Computed values

Within r2SCAN, BeZn2S3 (Imm2) (at 6 GPa) is found to have a static dielectric constant κ of 7.7.
NaBeN (P63/mmc) was studied in MACE-MPA-0 (machine-learned potential), where its elastic stiffness coefficient c44 equals 32.88 GPa, its Hill-averaged Poisson ratio equals 0.235, its longitudinal wave velocity of the polycrystalline aggregate equals 8.521 km/s, its speed of sound (shear waves, polycrystal) equals 5.018 km/s and its θD from elastic constants equals 753.8 K.
Within LDA, FePt (P4/nmm) is found to have a cell volume per atom of 13.0 Å³ per atom. Experiment gives FePt (P4/mmm) a volume of 13.70 Å³/atom (diffraction).
Zn2CdAl3Bi3Te3 (Cm) was studied in r2SCAN, where its enthalpy of formation equals -0.28 eV atom⁻¹.
RuCuGa2 (P4/mmm) was studied in r2SCAN, where its elastic stiffness coefficient c44 equals 92.89 GPa, its unscreened plasma energy averaged over polarisation directions equals 6.176 eV, its in-plane Drude plasma frequency equals 6.521 eV, its intraband plasma frequency ωp (E ∥ c) equals 5.421 eV, its direction-averaged ρλ equals 9.413 10⁻¹⁶ Ω m² and its (ρλ)_ab equals 8.497 10⁻¹⁶ Ω m².
Within TPSS, Mo3Ru2Cu (P4/mmm) is found to have a theoretical band gap of 0.00 eV.
Within r2SCAN, VNi5 (Cmmm) is found to have an enthalpy of formation of -0.13 eV atom⁻¹.
Within PBEsol, Ta3Cr2MoCo3Pt3 (P-1) is found to have a cell volume per atom of 13.7 Å³ per atom.
Al2Co3RhNi2 (Fmmm) was studied in N12, where its magnetic moment per atom equals 0.55 μ_B/atom.
Within PBE0, InGa3As3Sb (P3m1) is found to have a cell volume per atom of 25.7 Å³ per atom.
Be2Zn3CdSe4Te2 (P1) was studied in PBEsol, where its enthalpy of formation equals -0.55 eV atom⁻¹.
BaAu2In (R-3m) was studied in PBEsol, where its (ρλ)_ab equals 11.69 10⁻¹⁶ Ω m², its Hill-averaged Poisson ratio equals 0.333, its longitudinal wave velocity of the polycrystalline aggregate equals 2.811 km/s, its speed of sound (shear waves, polycrystal) equals 1.407 km/s and its θD from elastic constants equals 157.1 K.
Within HSE06, La2O2BrI (P4mm) is found to have a unit-cell parameter a of 4.107 Å, a lattice parameter c of 9.440 Å, a density ρ of 5.389 g/cm3, an avg. NN distance rNN of 2.719 Å and an average distance d_avg from Br to the 8 nearest atoms of 3.405 Å.
LaYRhPd (Amm2) was studied in AM05 (remark: doubtful: it includes the strain energy of another functional's geometry), where its enthalpy of formation equals -0.73 eV atom⁻¹.
BaSeBr (Immm) (-1.5% uniaxial strain along [010]) was studied in PBEsol, where its wavenumber of the lowest-lying optical phonon at the Brillouin zone centre (negative if imaginary) equals 39.96 cm-1, its mean clamped-ion dielectric constant equals 4.096 and its static refractive index n(0) averaged over directions equals 2.024.
Within PBEsol, Al2MoVN4 (P3m1) (remark: doubtful: the cell is unstable against strain in DFT) is found to have an elastic stiffness coefficient c11 of 464.6 GPa, an elastic stiffness coefficient c12 of 233.9 GPa, an elastic stiffness coefficient c13 of 109.9 GPa, an elastic stiffness coefficient c33 of 774.5 GPa and an elastic stiffness coefficient c44 of -1085 GPa.
KRb3Sr4Bi4 (I4mm) (+1.2% biaxial strain in the (001) plane) was studied in SevenNet-0+D3(BJ) (machine-learned potential) (remark: doubtful: it relaxed to a cell whose proportions differ from the given one's by over 8%; without LO-TO splitting), where its highest optical phonon frequency at Γ equals 110 cm-1.
Within HSE06, HfTiZn (P4/nmm) is found to have an enthalpy of formation of -0.16 eV atom⁻¹.
Mg3SnS4 (P4/mmm) (+5.4% shear strain between [100] and [001]) was studied in r2SCAN (remark: without LO-TO splitting), where its highest optical phonon frequency at Γ equals 316 cm-1.
Within LDA, Heusler TiRu2Sn is found to have an enthalpy of formation of -0.58 eV atom⁻¹.
Within HSE06, Cs2GeCl5Br (I4mm) (+1.6% uniaxial strain along [110], other dimensions held) (remark: without LO-TO splitting) is found to have a highest optical phonon frequency at Γ of 306 cm-1.
Within B3PW91, In6P5As (P-4m2) is found to have a theoretical band gap of 1.45 eV.
BaSr3AsGe3 (Pmm2) was studied in r2SCAN, where its theoretical band gap equals 0.00 eV.
FePd5 (P-62m) was studied in EAM (force field), where its GH equals 52.42 GPa, its VRH Young's modulus equals 144.3 GPa, its elastic stiffness coefficient c11 equals 284.8 GPa, its elastic stiffness coefficient c12 equals 176.2 GPa, its elastic stiffness coefficient c13 equals 134.1 GPa and its elastic stiffness coefficient c33 equals 290.1 GPa.
Within PBEsol, SrPtGe3 (I4mm) (at 5 GPa) is found to have a cell volume per atom of 19.3 Å³ per atom.
Ta2V3Ge (R-3m) was studied in PBEsol, where its elastic stiffness coefficient c33 equals 379.2 GPa, its elastic stiffness coefficient c44 equals 98.08 GPa, its unscreened plasma energy averaged over polarisation directions equals 3.494 eV, its in-plane Drude plasma frequency equals 3.444 eV, its intraband plasma frequency ωp (E ∥ c) equals 3.591 eV and its direction-averaged ρλ equals 11.63 10⁻¹⁶ Ω m².
MnReIr10 (C2/m) was studied in HSE12, where its cell volume per atom equals 14.0 Å³ per atom.
Within PET-OMat-S (machine-learned potential), Co2NiCdN (P4/mmm) is found to have a wavenumber of the lowest-lying optical phonon at the Brillouin zone centre (negative if imaginary) of 145.1 cm-1.
Ta3W2Ti (Cmm2) was studied in PBEsol (remark: without LO-TO splitting), where its highest optical phonon frequency at Γ equals 198 cm-1.
PbCr2O6 (P-31m) was studied in HSE12s, where its theoretical band gap equals 0.00 eV.
Within GFN1-xTB (tight binding), TaNbPt2S6Se2 (Cm) (-1.5% biaxial strain in the (001) plane) is found to have a mean density of states in a window of roughly ±0.4 eV centred on EF of 0.507 states/eV per atom, an energy relative to the unstrained structure of 2.166 meV per atom and an average in-plane stress (σxx + σyy)/2 (tensile > 0) of -1.495 GPa.
In2SnPb (I-4m2) (-1% uniaxial strain along [010]) was studied in PBEsol (remark: doubtful), where its mean magnitude of the group velocity on the Fermi surface equals 9.788 10⁵ m/s.